HISS predicts that LaCuAu2 (space group Cmcm) has a cell volume per atom of 22 Å³/atom.

PET-OMat-S (machine-learned potential) gives PtPdSi (space group #186) a cell volume per atom of 15 Å³/atom.

r²SCAN gives ordered In₀.₅Ga₀.₅P₀.₅As₀.₂₅Sb₀.₂₅ (space group #81) (2:2 superlattice) a cell volume per atom of 26 Å³/atom.

PBEsol gives IrGaV₆ (space group #210) (2:2 superlattice) a cell volume per atom of 13 Å³/atom.

PBEsol gives TiTaNbCo (space group F-43m) a cell volume per atom of 15 Å³/atom.

PBEsol predicts that SnPt₂Co₂U (space group #115) (2:2 superlattice) (remark: doubtful) has a cell volume per atom of 16 Å³/atom.

r²SCAN predicts that PtAlMo₆ (space group #200) (1:1 superlattice) has a cell volume per atom of 15 Å³/atom.

MACE-MPA-0+D3(BJ) (machine-learned potential) predicts that Pb2HfZrO6 (space group Amm2) (2 + 2 superlattice) has a cell volume per atom of 15 Å³/atom.

As measured, SnO2 (P42/mnm) has a volume of 11.91 Å³/atom (diffraction). SCAN predicts that rutile SnO₂ (space group #136) has a cell volume per atom of 12 Å³/atom.

Experiment gives ScSb (Fm-3m) a volume of 24.87 Å³/atom (diffraction). PBEsol predicts that ScSb (space group #194) has a cell volume per atom of 25 Å³/atom.

MACE-MPA-0 (machine-learned potential) predicts that Ni₂YGe₂ (space group #129) has a cell volume per atom of 16 Å³/atom.

r²SCAN gives CdKRbO₂ (space group #107) a cell volume per atom of 23 Å³/atom.

rev-vdW-DF2 predicts that Ti2Mo2S5Se3 (space group Cm) has a cell volume per atom of 19 Å³/atom.

In experiments on PtCo (P4/mmm), the volume is 13.34 Å³/atom (diffraction). PBEsol gives fct PtCo a cell volume per atom of 13 Å³/atom.

PBEsol predicts that Hg2SnGeAs2P2 (space group P-4) (2 + 2 superlattice) has a cell volume per atom of 25 Å³/atom.

PET-OMAD-S (machine-learned potential) predicts that Hf2CuPd (space group Pmm2) (3 + 3 superlattice) has a cell volume per atom of 17 Å³/atom.

r²SCAN predicts that Al₂MoCrV₂Nb₂ (space group #31) (2:2 superlattice) has a cell volume per atom of 15 Å³/atom.

rVV10 predicts that Ni₃CoSe₂S₂ (space group #35) (1:1 superlattice) has a cell volume per atom of 18 Å³/atom.

PET-OMAD-S (machine-learned potential) predicts that Ca2Cu2BiSb (space group P-4m2) (1 + 1 superlattice) has a cell volume per atom of 23 Å³/atom.

GFN1-xTB (tight binding) gives NbS₂ (space group #186) a cell volume per atom of 16 Å³/atom.

PBEsol predicts that Hf2ZrTiN2 (space group Pm) (1 + 1 superlattice) has a cell volume per atom of 15 Å³/atom.

PBEsol predicts that Cd₄Ir (space group #68) has a cell volume per atom of 23 Å³/atom.

PBEsol predicts that VNbIn₂O₈ (space group #38) (1:1 superlattice) has a cell volume per atom of 14 Å³/atom.

r²SCAN gives Li₂Eu₂Te₂HF (space group #11) (2:2 superlattice) a cell volume per atom of 21 Å³/atom.